Computed values

## K4CuAlF8 (C2/m), -3% biaxial strain in the (001) plane
DFT-PBEsol results
longest distance from K to its first shell of neighbours: 3.361 Å
strain normal to the (001) plane: 2.996 %

## rutile-type silica, +1.5% [100] uniaxial strain
HSE06@PBE results
computed smallest direct gap: 7.447 eV
measured: unstrained SiO2 (P42/mnm): optical gap = 8.75 eV (single crystal, 290 K, optical absorption threshold)

## Tl2CdGeTe4 (I-42m), +1% [001] uniaxial strain
DFT-PBEsol results
mean transverse strain: -0.309 %

## MnS (manganese(II) sulfide) (P4/nmm), at p = 2 GPa
LAK results
net magnetic moment: 0.8 μB per atom

## B2 AlPd
PET-OMAD-S (machine-learned potential) results
remark: without LO-TO splitting
highest zone-center phonon frequency: 236 cm⁻¹

## Cd2ZnS3 (I-4m2), +3% biaxial strain in the (001) plane
DFT-PBE results
energy relative to the unstrained cell: 7.095 meV/atom
mean in-plane stress, positive in tension: 1.617 GPa

## BaSnS3 (P63/mmc)
DFT-PBE results
remark: doubtful: the cell is unstable against strain in DFT
elastic constant C11: 71.99 GPa
elastic constant C12: 26.36 GPa
elastic constant C13: 9.58 GPa
elastic constant C33: 95.55 GPa
elastic constant C44: -331.9 GPa

## AlBAs2 (P-6m2)
r2SCAN+D3(BJ) results
remark: doubtful: it relaxed to a cell whose proportions differ from the given one's by over 8%
computed smallest direct gap: 0.547 eV

## PbPt3S4 (Pmmm)
DFT (LDA) results
formation energy: -0.4 eV per atom

## LuRu3B2 (P6/mmm), -3% biaxial strain parallel to (0001)
WC results
density of states within about 0.2 eV of the Fermi level: 0.600 states/eV per atom

## cubic VFeSb, lattice parameters set to NbFeSb values
WC results
bulk modulus: 117 GPa

## As (arsenic), 2D slab, strained -1% along both in-plane axes
PET-OMAD-S (machine-learned potential) results
energy relative to the unstrained cell: 1.468 meV/atom
mean in-plane stress, positive in tension: -0.592 N/m

## TiNbVSi6 (P2)
DFT (r2SCAN) results
volume: 14 Å³ per atom

## Pb3SnRu2O9 (P4/mmm), +1% biaxial strain in the (110) plane
DFT-PBE results
largest spin moment on one atom: 1.279 μB

## MnCuInAl (P4mm)
DFT (LDA) results
density of states within about 0.2 eV of the Fermi level: 0.436 states/eV per atom
mean Fermi velocity: 3.984 10⁵ m/s
spin polarisation near the Fermi level: 1.91 %
largest spin moment on one atom: 2.454 μB

## Be2Zn2S3Se (P3m1)
PET-MAD-S 1.6+D3(BJ) (machine-learned potential) results
volume: 17 Å³ per atom